DFT results

Cs (Im-3m), -0.8% strain applied along the [001] axis
functional: r2SCAN meta-GGA
crystal density: 1.802 g/cc
observed: unstrained Cs (Im-3m): density 1.87 g/cm³ (293 K)

Hf2Nb2TiC5 (I4mm), at 6 GPa
functional: DFT (PBE)
D(E) averaged from about 0.2 eV below to about 0.2 eV above EF: 0.270 states/eV per atom

CdZnO2 (Pmc2_1)
functional: PET-OMat-S (machine-learned potential)
average volume per atom: 14.6 Å³/atom

moissanite-6H (SiC), under biaxial strain of +1.5% in the (0001) plane
functional: GW (G₀W₀@PBE)
theoretical direct gap Eg,dir: 4.041 eV
observed: unstrained SiC (cubic, F-43m): smallest direct gap 6.0 eV (300 K)

Rh11PdNi2B6 (Cm)
functional: DFT (PBE)
magnetization M: 0.00 μB per atom

HfZrN2 (P4/mmm), at 9 GPa
functional: DFT (PBEsol)
D(E) averaged from about 0.2 eV below to about 0.2 eV above EF: 0.296 states/eV per atom
average band velocity magnitude at EF: 10.41 10⁵ m/s

ZrSi3O8 (C2/m)
functional: r2SCAN meta-GGA
theoretical band gap: 3.66 eV

CrSBr (Pmmn), at a pressure of 6 GPa
functional: r²SCAN+rVV10
magnetization M: 1.00 μB per atom
observed: CrSBr (orthorhombic layered van der Waals, Pmmn) at ambient pressure: saturation moment per atom 0.9167 μB (single crystal, in a saturating field, magnetization)